DFT results

Formula & Space group & Case & Functional & Remark & Result & observed \\
\hline
Nb3Rh & Pm-3n & - & PET-OMAD-S (machine-learned potential) & - & arithmetic mean of the Voigt and Reuss shear moduli 73.00 GPa; E$_{VRH}$ 193.3 GPa; elastic modulus C$_{11}$ 320.3 GPa; elastic modulus C$_{12}$ 114.1 GPa; elastic modulus C$_{44}$ 57.76 GPa; VRH Poisson's ratio 0.324 & - \\
AsAuCsK & Ama2 & - & DFT-r2SCAN & - & theoretical minimum vertical band gap 1.438 eV & - \\
GaPt$_2$Sc & I4/mmm & - & vdW-DF-cx & - & formation energy -1.0 eV/atom & - \\
ClCsHORb & P1 & +0.75% biaxial strain in the (001) plane & DFT-r2SCAN & - & elastic strain energy 0.345 meV atom⁻¹; mean in-plane stress σ$_∥$ (positive = tensile) 0.267 GPa & - \\
At$_4$CsFr$_3$ & Im$\bar{3}$m & - & DFT-r2SCAN & - & mean clamped-ion dielectric constant 3.476; directionally averaged long-wavelength refractive index 1.864; birefringence Δn (n$_e$ − n$_o$) 0.000 & - \\
Br$_6$RbV & C2/m & - & DFT-r2SCAN & - & mean atomic volume 34 A^3/atom & - \\
BiRh$_2$SbZr$_2$ & P$\bar{4}$m2 & - & vdW-DF3-opt1 & - & theoretical bandgap energy 1.1 eV & - \\
gamma′-Co$_3$Nb & - & - & DFT-r2SCAN & - & ρ$_{calc}$ 9.586 g/cm3; average nearest-neighbour interatomic distance 2.547 Å; lattice constant a 3.602 Å; mean Co-site bond distance (CN = 12) 2.547 Å & - \\
Rb2AuBr & R-3m & - & TPSS & - & theoretical bandgap energy 3.1 eV & - \\
ordered AgInTe$_{0.5}$S$_{1.5}$ & C2 & - & HSE12s & - & theoretical minimum vertical band gap 1.395 eV & - \\
Ag$_3$Mg$_2$Sc & P4/mmm & - & r²SCAN+D3(BJ)-ATM & - & theoretical bandgap energy 0.0 eV & - \\
AsB$_4$N$_2$P & P3m1 & - & DFT-r2SCAN & without LO-TO splitting & ω$_{max}$(Γ) 1002 cm^-1 & - \\
Se$_2$Ta & R$\bar{3}$m & +2% biaxial strain in the (0001) plane & HSE06+D3(BJ) & - & theoretical bandgap energy 0.0 eV & unstrained Se2Ta (2H, P63/mmc): band gap = 0 eV (a metal, no gap) \\
AlFeNiTi & F$\bar{4}$3m & +4.5% biaxial strain in the (001) plane & HSEsol & doubtful & DOS near E$_F$ (about ±0.2 eV) 0.276 states/eV per atom; spin polarisation near the Fermi level 66.10 %; highest spin moment of any atom 1.810 Bohr magnetons & - \\
In3Al2P2Sb3 & R3m & +1.5% biaxial strain in the (0001) plane & DFT-r2SCAN & - & lattice constant a 4.410 Å; lattice parameter c 52.72 Å; ρ$_{calc}$ 4.633 g/cm3; average nearest-neighbour interatomic distance 2.598 Å; smallest first-neighbour distance of indium 2.565 Å; largest In–ligand distance in the first coordination shell 2.842 Å & - \\
ZrInSe & P4/nmm & - & SevenNet-0 (machine-learned potential) & - & formation energy -0.8 eV/atom & - \\
B$_2$LuO$_6$Sc & R$\bar{3}$ & -0.5% uniaxial strain along [0001] & CAM-B3LYP & without LO-TO splitting & ω$_{max}$(Γ) 1267 cm^-1 & - \\
As$_2$BaHfO$_8$ & C2/m & - & HLE17 & doubtful & hole conductivity effective mass (directional harmonic mean) 4.386 mₑ & - \\
C$_4$Ca$_3$Ir & C2/m & - & DFT-HSE06 & - & formation energy -0.2 eV/atom & - \\
Nb2CoAl8 & P4/mmm & - & SCAN & - & formation energy -0.4 eV/atom & - \\
Au$_2$MoNb$_2$ & I4/mmm & - & DFT-PBEsol & - & elastic modulus C$_{33}$ 301.3 GPa; elastic modulus C$_{44}$ 71.50 GPa; ħω_p (directional average) 3.732 eV; basal-plane Drude plasma energy ħω_p 3.441 eV; unscreened plasma frequency along c 4.254 eV; ρ × λ (directional average) 15.65 10⁻¹⁶ Ω m² & - \\
CuTiW & P4/nmm & - & DFT-HSE06 & doubtful: it includes the strain energy of another functional's geometry & formation energy -0.1 eV/atom & - \\
Bi$_2$CaCu$_4$ & R$\bar{3}$m & - & MACE-MPA-0 (machine-learned potential) & without LO-TO splitting & ω$_{max}$(Γ) 165 cm^-1 & - \\
SbInSe3 & R3c & - & vdW-DF & - & elastic modulus C$_{44}$ 1.21 GPa & - \\
AlNi$_2$Zr & P6$_3$/mmc & - & DFT-PBEsol & - & bulk resistivity at room temperature 22 μΩ cm & - \\
C15 TaV2 & Fd-3m & - & DFT-HSE06 & - & mean atomic volume 15 A^3/atom & volume = 15.29 Å³/atom (diffraction) \\
GeSbScSe$_4$ & R3m & - & MS2 & doubtful: it includes the strain energy of another functional's geometry & formation energy -0.7 eV/atom & - \\
IK$_2$NaO & P4/mmm & - & DFT-PBEsol & doubtful & hole conductivity effective mass (directional harmonic mean) 1.227 mₑ & - \\
CHfNbSn & P6$_3$mc & - & DFT-HSE06 & doubtful: it includes the strain energy of another functional's geometry & formation energy -0.7 eV/atom & - \\
Cd$_2$Se$_3$Zn & P3m1 & -3% uniaxial strain along [0001] & DFT-HSE06 & - & mean atomic volume 27 A^3/atom & - \\
trigonal TiWNbC3 & P3m1 & on the lattice of NbWSiC3 & DFT-r2SCAN & - & lowest q = 0 optical phonon frequency ν$_{opt}$ (minus sign if imaginary) 63.18 cm^-1 & - \\
GeIn$_2$N$_4$Zn & I$\bar{4}$2m & - & TASK & - & theoretical bandgap energy 1.3 eV & - \\